Calculations on WCo7 (P4/mmm) with r²SCAN yield a magnetic moment of 1.1 μB per atom.
Calculations on Nb2O5 (I4/mmm) with RPBE yield a formation energy of -2.5 eV per atom. Experimentally, Nb2O5 (phase not stated) has a formation enthalpy of -1905 kJ/mol (298 K).
Calculations on CsCl-type ruthenium monoaluminide with MACE-MPA-0 (machine-learned potential) yield a shear modulus (Hill average) of 120.6 GPa, a Young's modulus (Hill average) of 298.7 GPa, an elastic constant C11 of 354.9 GPa, an elastic constant C12 of 107.8 GPa, an elastic constant C44 of 118.7 GPa and a Poisson's ratio (Hill average) of 0.238. Experimentally, it has a shear modulus of 106 GPa (polycrystal, experimental column of Table 8), a Young's modulus of 271 GPa (polycrystal, experimental column of Table 8) and a Poisson's ratio of 0.28 (polycrystal, experimental column of Table 8).
Calculations on Ta3NbC4 (tantalum niobium carbide) (Pm-3m, #221) with PBEsol yield a density of states at the Fermi level of 0.350 states/eV per atom.
Calculations on calcium magnesium silicide (CaMgSi) (Pnma, #62) (+1.6% axial strain in the [001] direction) with PBE yield a lattice constant a of 7.451 Å, a lattice constant b of 4.418 Å, a lattice constant c of 8.428 Å, a density of 2.214 g/cm³, a mean distance to the nearest neighbour of 2.873 Å and a shortest distance from Si to its first shell of neighbours of 2.753 Å. In experiments on CaMgSi (Pnma), a = 7.441, b = 4.41, c = 8.292 Å (100 K, diffraction, on the paper's own axes).
Calculations on Sc3GaO6 (scandium gallium oxide) (R3, #146) (pressurized to 8 GPa) with PBE (remark: doubtful) yield a hole mass (harmonic mean over directions) of 1.374 m_e.
With PBE+U, we obtain for MgCo3Al8O16 (P-4m2) a volume of 10 Å³ per atom.
With PBEsol, we obtain for Mn2FeTe3 (manganese iron telluride) (R32, #155) (remark: doubtful: it includes the strain energy of another functional's geometry) a formation energy of 0.1 eV per atom.
Calculations on Re2SSeTe2 (P3m1, #156) with PBE+D3(BJ) yield a formation energy of 0.0 eV per atom.
With PET-OMat-S (machine-learned potential), we obtain for Fe3TlSe3 (iron thallium selenide) (P6_3/m, #176) an elastic constant C44 of 8.51 GPa, a Poisson's ratio (Hill average) of 0.341, a longitudinal speed of sound in a polycrystal of 2.413 km/s, a transverse speed of sound in a polycrystal of 1.187 km/s and an elastic Debye temperature of 142.0 K.
With PET-OMAD-S (machine-learned potential), we obtain for InGaN2 (indium gallium nitride) (P3m1, #156) ((11-20) biaxial strain, ε = +1.5%) a volume of 14 Å³ per atom.
With r²SCAN, we obtain for Ba2LaRuO6 (R-3) a magnetic moment of 0.3 μB per atom.
Calculations on CuAlOSe (R3m, #160) with SevenNet-0 (machine-learned potential) (remark: doubtful: it relaxed to a cell whose proportions differ from the given one's by over 8%) yield a formation energy of -1.0 eV per atom.
With HSE06@PBE, we obtain for zinc-blende magnesium sulphide a theoretical band gap of 4.5 eV.
With PET-OMat-S (machine-learned potential), we obtain for Cd2SSe (P-4m2) (-1% uniaxial strain along [100]) a volume of 28 Å³ per atom.
Calculations on NbW2Si6 (niobium tungsten silicide) (C222, #21) with PBEsol yield a volume of 14 Å³ per atom.
Calculations on KLiTa2O6 (potassium lithium tantalum oxide) (Cmmm, #65) with HSE06@PBE yield a theoretical smallest direct gap of 4.206 eV.
With r²SCAN, we obtain for Al4P3As (R3m, #160) (remark: doubtful: it includes the strain energy of another functional's geometry) a formation energy of -0.7 eV per atom.
With PET-OMat-S (machine-learned potential), we obtain for RhPtAl2 intermetallic (C2/m, #12) a formation energy of -0.8 eV per atom.
Calculations on W3ZrSe8 (tungsten zirconium selenide) (Pmm2, #25) (-0.5% axial strain in the [001] direction) with PBE+D3(BJ) yield a density of states within about 0.4 eV of the Fermi level of 0.320 states/eV per atom, an energy relative to the unstrained cell of 0.309 meV/atom and a uniaxial stress, positive in tension of -0.822 GPa.
Calculations on Hf3Nb4C3N4 (Cm, #8) (+1% axial strain along [010] at fixed cross-section) with SevenNet-l3i5 (machine-learned potential) yield an energy relative to the unstrained cell of 1.500 meV/atom and a uniaxial stress, positive in tension of 4.103 GPa.
Calculations on Tl2SnSe3 (thallium tin selenide) (P-1, #2) with mBJ yield an electron effective mass of 0.37 electron masses.
With PBE, we obtain for Hf2WN3 (hafnium tungsten nitride) (Immm, #71) (pressurized to 12 GPa) a volume of 11 Å³ per atom.
With PBE, we obtain for NbVO5 (niobium vanadium oxide) (Cm, #8) a volume of 13 Å³ per atom.